Simulation summary

DFT-PBEsol predicts that tetragonal Cs1 Na2 Sb1 Se4 (space group I-42m) has an ε(0) of 8.3.

DFT-PBEsol gives CsInBr3 (space group Imm2) (-4.5% biaxial strain in the (001) plane, other dimensions held) an ε(0) of 5.3.

DFT-PBEsol gives NaSrLaBr6 (space group P3) an ε(0) of 10.2.

Experiment gives Sc0.2Al0.8N (alloy, P63mc) a static permittivity of 14.7 (film, along c, capacitance-voltage at 500 kHz). DFT-PBEsol predicts that tetragonal ordered Sc0.2Al0.8N (space group I4/m) has an ε(0) of 27.4.